Simulation summary

r2SCAN meta-GGA gives Zn$_{4}$BeS$_{5}$ (120) [I$\bar{4}$] a surface energy of 0.56 J/m2.
HSE06 hybrid DFT gives CaSnO$_{3}$ [R$\bar{3}$] a computed least direct gap of 5.08 eV.
r2SCAN meta-GGA predicts that ordered Sc$_{1.5}$In$_{0.5}$N [P6$_{3}$/mmc] has a shear modulus of 93 GPa and a Young's modulus of 226 GPa.
When Cs3AuGe4 (Pmmn) is measured, the volume is 35.69 Å³/atom (diffraction). r2SCAN meta-GGA gives Cs$_{3}$AuGe$_{4}$ [Pmmn] a volume of 36.8 Å³/atom.
r2SCAN+rVV10 gives Ca4MgSn3 [I4/mcm] a volume of 28.2 Å³/atom.
Boltzmann equation in r2SCAN+rVV10 gives Ge$_{5}$Te$_{6}$ [R$\bar{3}$m] a mean width of the phonons, as a share of their frequency, at 300 K by the Boltzmann equation in r2SCAN of 2.44 %.
G0W0 from r2SCAN gives Ti$_{2}$B$_{3}$ [Cmcm] a lifetime of electrons at 2 eV by G0W0 of 10.54 fs, an inelastic mean free path of electrons at 2 eV by G0W0 of 4.2 nm, an inelastic mean free path of electrons at 5 eV by G0W0 of 0.5 nm, a lifetime of holes at 2 eV by G0W0 of 8.7 fs and an inelastic mean free path of holes at 2 eV by G0W0 of 2.8 nm.
a fit to the RPA's screening (on r2SCAN's bands) gives half-Heusler LiMgBi an inverse range of the screening of 1.05 Å⁻¹.
r2SCAN meta-GGA predicts that Sc$_{3}$NbP$_{2}$ [Pmc2$_{1}$] has a computed band gap of 0.00 eV.
r2SCAN meta-GGA gives BaAgGa$_{6}$ (111) [P4/mmm] a surface energy of 0.80 J/m2.
r2SCAN+rVV10 predicts that shandite-type Rh$_{3}$Tl$_{2}$S$_{2}$ (0001) has a work function of 4.75 eV.
DFT (PBEsol) predicts that Dy$_{2}$MgTiO$_{6}$ [P2$_{1}$/c] (remark: 4f moments left out) has a magnetic moment of 0.00 μB/atom.
r2SCAN+rVV10 gives Y6FeSb2 [P-62m] a bulk modulus of 63 GPa.
HSE06 hybrid DFT gives Li$_{5}$BiO$_{5}$ [C2/m] a computed least direct gap of 3.56 eV.
Meep, on r2SCAN gives La4N3H [R-3m] a wire-grid extinction ratio at 248 nm of 25.9 dB and a wire-grid transmittance at 248 nm of 47 %.
r2SCAN meta-GGA gives A15 Zr$_{3}$Hg (111) a surface energy of 1.84 J/m2.